Simulation summary

We ran GGA-PBEsol on a (110)-oriented slab of titanium dioxide (≈10 Å thick, O → S substitution at the outermost O sites) and found that its near-Fermi-level density of states (DOS, window half-width ≈ 0.2 eV) is 0.178 states/eV per atom, its spin polarization near the Fermi level is 28.82 % and its largest local magnetic moment (spin contribution) is 0.190 Bohr magnetons.
When ordered In0.5GaAl0.5O3 [R3] is calculated with GGA-PBE, the theoretical maximum bandgap in the neighbourhood of the Fermi energy is 2.699 eV and the theoretical energy gap between occupied and unoccupied states is 2.699 eV.
When a (001)-oriented surface of SnSi2O6 [C2/c] (film thickness 5.1 Å) is calculated with GGA-PBEsol, the theoretical band gap is 1.8 eV.
We ran GGA-PBE on a (11-20)-oriented surface of ordered Al0.5Ga0.5N [P3m1] (film thickness 7.9 Å) and found that its electron affinity χ is 3.7 eV.
We ran GGA-PBEsol on a (100)-oriented surface of Ni2CuSn [Ama2] (film thickness 8.5 Å) and found that its mean nearest-neighbor separation is 2.520 angstrom, its geometric slab thickness excluding atomic radii is 6.760 angstrom and its minimum distance between any two atoms is 2.472 angstrom.
We ran LDA on rhombohedral germanium selenide and found that its theoretical maximum bandgap in the neighbourhood of the Fermi energy is 0.476 eV and its theoretical energy gap between occupied and unoccupied states is 0.476 eV. As measured, GeSe (orthorhombic) has a band gap of 1.2 eV (approximate value).
We ran SevenNet-0 (machine-learned potential) on neutral V_{Mg} (site 1 of 2) in ordered Mg0.75Zn0.25O [R-3m] (32-atom host supercell, chemical potentials taken from the elemental phases) and found that its formation energy is 7.2 eV.
When a sheet of Sb2Te3 [R-3m] (1 layer) is calculated with r²SCAN, the valence band maximum below the vacuum level is 5.0 eV.
When neutral V_{Sb} (site 1 of 2) in ordered Ga0.25Al0.75Sb0.5As0.5 [Pm] (32-site supercell) is calculated with HSEsol, the total magnetic moment per cell is 0.988 Bohr magnetons and the largest local magnetic moment (spin contribution) is 0.212 Bohr magnetons.
We ran rev-vdW-DF2 on a (010)-oriented surface of HfTaNbC3 [Imm2] (film thickness 6.7 Å) and found that its theoretical band gap is 0.0 eV.
When B_{Si} in ahrensite (iron orthosilicate) (on 1 of 4 sublattice sites) is calculated with LDA, the lattice parameter a is 7.986 angstrom, the average distance from the impurity site to the 4 nearest atoms is 1.491 angstrom and the per-atom volume change ΔV/V_0 is -3.476 %.
When a (0001)-oriented surface of CoCu2 [P-3m1] (film thickness 19.0 Å) is calculated with WC, the magnetization M is 0.5 μ_B/atom.
We ran GGA-PBEsol on Ga substituting for Si in LaPt3Si [Pmm2] (1 in 6) (remark: doubtful: it relaxed to a cell whose proportions differ from the given one's by over 8%) and found that its near-Fermi-level density of states (DOS, window half-width ≈ 0.4 eV) is 0.468 states/eV per atom.
We ran GGA-PBEsol on ordered Zr0.5Ti0.5O2 [I-4m2] and found that its lattice parameter a is 3.887 angstrom, its length of lattice vector c is 10.14 angstrom, its ρ is 4.400 g/cm3, its mean nearest-neighbor separation is 1.980 angstrom and its minimum distance between any two atoms is 1.966 angstrom. As measured, Zr0.5Ti0.5O2 (orthorhombic, Pbcn) has a density of 5.15 g/cm³ (theoretical density from unit cell).
We ran GGA-PBE on ZnMn2S4 [Fd-3m] and found that its lattice parameter a is 9.796 angstrom, its ρ is 4.290 g/cm3, its mean nearest-neighbor separation is 2.330 angstrom and its average distance from Zn to its 4 nearest neighbors is 2.327 angstrom.
We ran LDA on ScGa2Al3N6 [P1] and found that its atomic volume is 11 Å^3/atom.
When a (11-20)-oriented surface of WC-type vanadium nitride [P-6m2] (film thickness 5.4 Å) is calculated with GGA-PBE, the near-Fermi-level density of states (DOS, window half-width ≈ 0.2 eV) is 0.768 states/eV per atom.
When neutral V_{Sr} in cubic STO (35-site supercell) is calculated with LDA, the average outward displacement of the defect's nearest neighbors is 0.082 angstrom and the maximum host-atom displacement is 0.100 angstrom.
When MgZnO2 [P-6m2] is calculated with PET-OMat-S (machine-learned potential), the atomic volume is 12 Å^3/atom.
We ran LDA on a (001)-oriented surface of fcc titanium (film thickness 8.2 Å) and found that its near-Fermi-level density of states (DOS, window half-width ≈ 0.2 eV) is 2.084 states/eV per atom.
We ran PBE+D3(BJ) on rhombohedral ZnIn2S4 [R3m] and found that its atomic volume is 23 Å^3/atom. Experimentally, it has a volume of 22.65 Å³/atom (diffraction).
We ran PET-OMAD-S (machine-learned potential) on AuCuSn2 [P312] and found that its bulk elastic modulus is 85 GPa.
When a sheet of WZrSe4 is calculated with HSE (remark: doubtful: this k-mesh is coarse for a metal), the vacuum work function is 6.0 eV.
When a two-dimensional crystal of ScSb3SeTe5 [Cm] (layer count 1) is calculated with SevenNet-0+D3(BJ) (machine-learned potential), the ΔE_f is -0.3 eV/atom.